Computed values

compound; symmetry; system; functional; cell volume per atom [Å³/atom]; experiment
N5Ni2Th7; Cmmm; -; DFT-r2SCAN; 18.3; -
Ga3LaO3; P1; -; DFT-r2SCAN; 17.0; -
MoTcC2; R-3m; -; DFT-r2SCAN; 10.1; -
NdTe3Ti; Cmcm; -; HSE06+D3; 27.2; -
VCo3Pd2; Pmmm; -; DFT-r2SCAN; 12.9; -
Co2MnO6Si; P2/c; -; r2SCAN+U; 10.7; -
Nd2PdPb; Pnma; -; DFT-r2SCAN; 28.2; -
AuSb3Ti2Zn; Aem2; -; r2SCAN+rVV10; 20.0; -
BaAg3P; I4/mmm; -; DFT-r2SCAN; 22.4; -
Y2ScH6; Immm; -; DFT-r2SCAN; 10.8; -
BaO4SrZr; Cmcm; -; DFT-r2SCAN; 16.0; -
H18Mg3Mo2; P-3; -; r2SCANh; 8.0; -
BeCd2Te3; C2; -; r2SCAN+rVV10; 29.9; -
Al2BeN4Si; Pmn2_1; -; DFT-r2SCAN; 9.4; -
CaGeO4; P-1; -; DFT-r2SCAN; 14.9; -
B6GaMn22; Imm2; -; DFT-r2SCAN; 11.3; -
NiSe5Y2Zn; P1; -; r2SCAN+rVV10; 25.1; -
BeMn; Pm-3m; -; DFT-r2SCAN; 10.1; -
CoO; P42/mmc; -; r2SCAN+U; 11.7; CoO (Fm-3m): volume = 9.65 Å³/atom (diffraction)
NbOScSe3; P-1; -; r2SCAN+rVV10; 19.2; -
GeLuV; I4/mmm; -; DFT-PBEsol; 17.8; -
LiNaS; P6_3/mmc; -; r2SCAN+rVV10; 17.3; -
Ni2Te3O8; C2/c; -; r2SCAN+U; 14.2; -
CoN4VY2; P2_1/c; spin-paired calculation; DFT-r2SCAN; 11.9; -
MnV5N3H; Cm; -; DFT-r2SCAN; 9.5; -
CCr2Si2Y; P4/mmm; -; DFT-PBEsol; 13.3; -
AuKSe2; P4/mbm; -; r2SCAN+rVV10; 26.9; volume = 27.16 Å³/atom (diffraction)
Ca2O5Pd2; P2_1/m; -; DFT-r2SCAN; 12.5; -
Cu2SO4; Fddd; -; r2SCAN+rVV10; 12.1; -
BrO6P2Pm; C2/m; -; r2SCAN+rVV10; 17.1; -
TaAs2; P21/c; -; DFT-r2SCAN; 20.1; -
BaO6U2; Pbcn; -; r2SCAN+U; 16.8; -